## CaLuLiS<sub>3</sub> in No. 12
DFT-r2SCAN results
volume: 20.5 Å3/atom

## CdAlAsSe in R3m, -3% biaxial strain in the (0001) plane
DFT-PBEsol results
volume: 24.2 Å3/atom

## LaSi<sub>2</sub>Al<sub>2</sub> in No. 139
PET-MAD-S 1.6 (machine-learned potential) results
volume: 19.0 Å3/atom

## Y<sub>3</sub>Sc<sub>2</sub>GaN<sub>6</sub> in No. 123
DFT-r2SCAN results
volume: 12.9 Å3/atom

## FeAuF<sub>6</sub> in No. 148
DFT-HSE06 results
volume: 14.6 Å3/atom

## SnCdS<sub>2</sub> in No. 164
AM05 results
volume: 22.2 Å3/atom

## ordered Mg<sub>0.2</sub>Zn<sub>0.8</sub>O in No. 139, ε<sub>biax</sub> = +1.5% in the (100) plane
rigid-ion Morse (force field) results
volume: 9.3 Å3/atom

## InTe in No. 160, ε<sub>biax</sub> = -4.5% in the (0001) plane
HSE06+D3(BJ) results
volume: 31.6 Å3/atom
experiment: unstrained InTe (Fm-3m): volume = 29.22 Å³/atom (diffraction)